{"compound": "Mn1 Sn6", "space_group": "Cmcm", "system": "at 2 gigapascals", "method": "PBEsol", "net magnetic moment [μB per atom]": 0.4}
{"compound": "HfTi2Si3", "space_group": "C2/c", "method": "PET-OMat-S (machine-learned potential)", "elastic Debye temperature [K]": 491.7}
{"compound": "MnN (manganese mononitride)", "space_group": "I4/mmm", "system": "-1% (100) biaxial strain", "method": "mBEEF", "density of states within about 0.4 eV of the Fermi level [states/eV per atom]": 0.302, "largest spin moment on one atom [μB]": 3.411, "experiment": "unstrained MnN (theta-MnN, tetragonally distorted NaCl type, I4/mmm): ordered moment 3.3 μB (for Mn, 300 K, neutron powder diffraction)"}
{"compound": "Ni6RhCo", "space_group": "P4/mmm", "method": "WC", "remark": "doubtful: it includes the strain energy of another functional's geometry", "formation energy [eV per atom]": 0.0}
{"compound": "Fe5 S6", "space_group": "P-31c", "method": "HSE06", "computed band gap [eV]": 0.0}
{"compound": "O30 Ti7 W6", "space_group": "P3", "method": "r2SCAN", "formation energy [eV per atom]": -2.7}
{"compound": "C2H12Ga2N2", "space_group": "P21/c", "system": "at 8 gigapascals", "method": "r²SCAN+D3(BJ)", "volume [Å³ per atom]": 7}
{"compound": "PbSi4O9", "space_group": "C2", "method": "SG4", "remark": "doubtful", "hole mass (harmonic mean over directions) [m_e]": 2.510}
{"compound": "NbNi2Fe", "space_group": "P4/mmm", "method": "rVV10", "net magnetic moment [μB per atom]": 0.5}
{"compound": "Ru4NiAl5", "space_group": "C2/m", "method": "r²SCAN+rVV10", "density of states within about 0.2 eV of the Fermi level [states/eV per atom]": 0.435}
{"compound": "Au2 Ni5 Sb1", "space_group": "I4/mmm", "method": "HSE06", "remark": "doubtful: it relaxed to a cell whose proportions differ from the given one's by over 8%", "volume [Å³ per atom]": 13}
{"compound": "Ba2 Mn1 O6 Ta1", "space_group": "Fm-3m", "method": "r2SCAN", "volume [Å³ per atom]": 13}
{"compound": "Ag2 Ge1 S3", "space_group": "Cmc21", "system": "+1.6% (100) biaxial strain", "method": "r2SCAN", "computed band gap [eV]": 0.8, "experiment": "Ag2 Ge1 S3 (Cmc21): optical gap 2.04 eV (extrapolated as for an indirect gap, at an unstated temperature, by diffuse reflectance, on a polycrystalline sample)"}
{"compound": "Al4 As1 Bi5 Ga2", "space_group": "P3m1", "method": "GAM", "bulk modulus [GPa]": 34}
{"compound": "In1 O4 W1", "space_group": "P-3m1", "method": "mBEEF", "remark": "doubtful: it includes the strain energy of another functional's geometry", "formation energy [eV per atom]": -2.1}
{"compound": "Mo4W5", "space_group": "P-3m1", "method": "MS-B86bl", "computed band gap [eV]": 0.0}